DFT results

Formula	Symmetry	Case	Functional	Calculated band gap [eV]	experiment
monoclinic intermetallic Ba₂MgAgAl₄	C2/m	+0.8% uniaxial strain along [010]	DFT-HSE06	0.00	-
tetragonal calcium copper chloride CaCuCl₄	I4/mcm	-	DFT-HSE06	2.22	-
orthorhombic HfGeO₄	Cmmm	-	DFT (LDA)	1.49	-
trigonal indium zirconium chloride In₂ZrCl₆	P3̄1m	at 3 GPa	HSEsol	2.23	-
monoclinic SrHOCl	C2/m	-	DFT-r2SCAN	5.50	-
V2NbIr3	P4/mmm	-	DFT-HSE06	0.00	-
monoclinic InSH	Pm	-2% uniaxial strain along [001]	DFT (LDA)	1.67	-
triclinic C₁₄H₄S₁₂	P1̄	+1.2% biaxial strain in the (010) plane	N12-SX	2.12	-
trigonal CsGeO₆I	P312	-	LC-ωPBE	10.13	-
tetragonal intermetallic IrPd₈	I4/mmm	-	DFT-HSE06	0.00	-
Zr2WTi2C5	R-3m	at 4 GPa	HSE12s	0.00	-
Zr8Pt4Zn3Hg	Immm	+3% biaxial strain in the (001) plane, other dimensions held	DFT-r2SCAN	0.00	-
tetragonal intermetallic ZrTiCu	P4/nmm	-	DFT-PBEsol	0.00	-
tetragonal EuCuSF	P4/nmm	+2% uniaxial strain along [001]	ωB97X	7.16	-
orthorhombic gallium vanadium oxide GaVO₄	Cmcm	-	DFT-HSE06	4.84	-
rhombohedral intermetallic Rb₃K₂LiBi₂	R3̄m	-	DFT-HSE06	0.59	-
chalcopyrite AgGaS₂	I4̄2d	-	DFT-HSE06	2.28	band gap = 2.55 eV (chalcopyrite)
orthorhombic titanium selenide TiSe₅	Cmcm	at 1.5 GPa	optB88-vdW	0.00	-
rhombohedral NaRb₂Ag₃BiSb	R3m	-	DD-RSH-CAM	1.45	-
triclinic Ba₂OHI	P1̄	P-1 order with 57% unlike pairs	PBEsol+D3(BJ)	3.15	-
orthorhombic Hg₂Sn₂STe₃	Pmmm	on the lattice of Pb2Sn2STe3	DFT-HSE06	0.00	-
BiNbO4	C2/c	-	DFT-PBEsol	2.51	BiNbO4 (phase not stated): band gap = 2.6 eV
rhombohedral Zn₄Pb₃Se₃Te₄	R3m	-	DFT-HSE06	0.42	-
rhombohedral COSe	R3m	-	rev-vdW-DF2	3.73	-
tetragonal lanthanum silver oxide LaAg₂O₄	I4₁/a	+1.5% biaxial strain in the (001) plane	DFT-HSE06	0.00	-
tetragonal barium tungsten oxide BaWO₄	I4₁/amd	-	DD-r²SCANH	7.81	-
tetragonal intermetallic Ti₈AgAuGa₆	I4/mmm	-	DFT-r2SCAN	0.00	-
monoclinic lithium nickel bromide Li₂NiBr₅	Cm	-	HSE12	1.10	-
hexagonal scandium cobalt boride ScCo₃B₂	P6/mmm	+0.75% shear strain between [11-20] and [0001]	DFT-r2SCAN	0.00	-
orthorhombic Ga₂SbP	Pmc2₁	-	DFT-HSE06	0.85	-
CdCrSi4O10	P4/ncc	on the lattice of MgCrSi4O10	HISS	4.83	-
chalcopyrite MgSiP₂	I4̄2d	-1.5% uniaxial strain along [110]	DFT (LDA)	1.26	unstrained MgSiP2 (chalcopyrite, I-42d): band gap = 2.34 eV (UV-vis-NIR transmittance)